Ca3Mn2CoRu3Sb6 [F222]; TM (remark: doubtful); calculated VBM–CBM gap: 0.0 eV
LaPd4Zn [P-6m2]; GAM; density of electronic states g(E) within roughly 0.2 eV on either side of the Fermi level: 0.497 states/eV per atom; total energy with respect to the Cmmm structure: 87.24 meV atom⁻¹
TlCu2Se2 [I4/mmm]; PET-OMat-S (machine-learned potential); average volume per atom: 22 Å^3/atom
Cd3MgSSe3 [P3m1]; PBEsol; m_h* (harmonic average over directions): 0.280 m_0
AlMn [Pm-3m], +1% biaxial strain in the (110) plane; PBEsol; density of electronic states g(E) within roughly 0.2 eV on either side of the Fermi level: 1.038 states/eV per atom; average Fermi velocity: 2.609 10⁵ m/s; spin polarization near E_F: -81.07 %; largest on-site spin moment: 1.829 Bohr magnetons; strain-induced change in total energy: 2.206 meV atom⁻¹; mean biaxial stress (tension positive): 2.760 GPa; vs experiment: unstrained AlMn (τ, P4/mmm): ordered moment = 1.94 μB (for Mn)
GaAlCo2Ta8 [P422]; HISS; density of electronic states g(E) within roughly 0.4 eV on either side of the Fermi level: 0.507 states/eV per atom
Sr3Sb2O8 [R-3m], +2% biaxial strain in the (0001) plane, other dimensions held; GW (G₀W₀@r2SCAN); calculated VBM–CBM gap: 4.9 eV
W5Al2C3 [R-3m]; SevenNet-l3i5 (machine-learned potential); C44: 61.09 GPa; polycrystalline Poisson's ratio ν (Hill average): 0.394; longitudinal sound velocity v_l (polycrystalline): 4.929 km/s; shear sound speed (polycrystalline): 2.066 km/s; θ_D from elastic constants: 297.6 K
Al5CuAg4 [P4/mmm], on the lattice of Rh4CuAl5; r2SCAN; average distance from each atom to its closest neighbor: 2.562 Å; mean distance d_avg of the 8 nearest atoms from the Ag site: 2.605 Å
RhRbCs3O4 [Cm], +3.6% shear strain between [010] and [100]; PET-OMat-S (machine-learned potential); strain-induced change in total energy: 0.633 meV atom⁻¹; τ: 0.232 GPa
Fe2YGe2 [I4/mmm]; PET-OMat-S (machine-learned potential) (remark: doubtful: it relaxed to a cell whose proportions differ from the given one's by over 8%); average volume per atom: 16 Å^3/atom
ZrHfSiSe6 [P3m1]; PBEsol; average volume per atom: 21 Å^3/atom
CrPt2Ag [P4/mmm]; PBEsol+DMFT; long-time d-shell moment in the paramagnet (maximum over sites): 2.975 Bohr magnetons; maximum equal-time d-shell moment: 3.350 Bohr magnetons
Ag4Cl2IBr [I-4]; PET-OMAD-S+D3(BJ) (machine-learned potential); E_f: -0.3 eV atom⁻¹
Sc4RhNi2Ga [R-3m], on the lattice of Sc4RhPd2Ga; PBEsol; density of electronic states g(E) within roughly 0.2 eV on either side of the Fermi level: 0.652 states/eV per atom
CeS [Fm-3m]; r2SCAN; average volume per atom: 23 Å^3/atom; vs experiment: volume = 24.11 Å³/atom (diffraction)
Au4RhSc5 [P4/mmm]; PBEsol; E_f: -0.8 eV atom⁻¹
Al5CoNi4 [P4/mmm]; PBEsol; ρ_calc: 6.115 g cm⁻³; average distance from each atom to its closest neighbor: 2.470 Å; a-axis lattice constant: 2.839 Å; unit-cell parameter c: 14.44 Å; mean first-shell distance at the Ni site: 2.580 Å
MnGe [P6/mmm], spins ferromagnetic; HSE06 (remark: doubtful); average volume per atom: 19 Å^3/atom
BiIrPb2O6 [R-3]; MACE-MPA-0 (machine-learned potential); softest optical mode frequency at q = 0 (negative if unstable): 71.95 cm-1
HfSe2 [P42/nmc]; HSE06; calculated VBM–CBM gap: 0.8 eV; vs experiment: HfSe2 (P-3m1): band gap = 1.1 eV
KNaPo [P4/nmm]; PBEsol; bulk modulus: 16 GPa
ordered In0.5Al0.5Cl3 [C2]; HSE06+D3; calculated direct band gap: 5.417 eV; median energy of optical excitations: 11.02 eV
BaSr2GaO4F [I4/mcm]; HSE06; E_f: -2.9 eV atom⁻¹
CoAuS2 [C2/c]; MACE-MPA-0 (machine-learned potential); bulk modulus: 90 GPa
SnPb3Se4 [C2/m], at 3 GPa; PBE0; calculated VBM–CBM gap: 0.7 eV
Ca2PbNP [P4/mmm]; SevenNet-l3i5 (machine-learned potential); average volume per atom: 22 Å^3/atom
CuAgNiCo [Pmm2]; r2SCAN+rVV10; net spin moment: 0.6 μB/atom
Ruddlesden-Popper Ba2ZrO4 [I4/mmm], +3% uniaxial strain along [001]; OFR2; calculated direct band gap: 3.430 eV
PbV5Ge6 [C222], on the lattice of PbSi5Ge6; r2SCAN; density of electronic states g(E) within roughly 0.4 eV on either side of the Fermi level: 0.795 states/eV per atom; spin polarization near E_F: 32.63 %; largest on-site spin moment: 2.373 Bohr magnetons
SnAg2Cl6 [R-3], -3% biaxial strain in the (0001) plane; r2SCAN+D3(BJ); strain-induced change in total energy: 9.903 meV atom⁻¹; mean biaxial stress (tension positive): -2.179 GPa
Mg2Cd8S6TeSe3 [Pm], at 2 GPa; HSE06; calculated direct band gap: 1.794 eV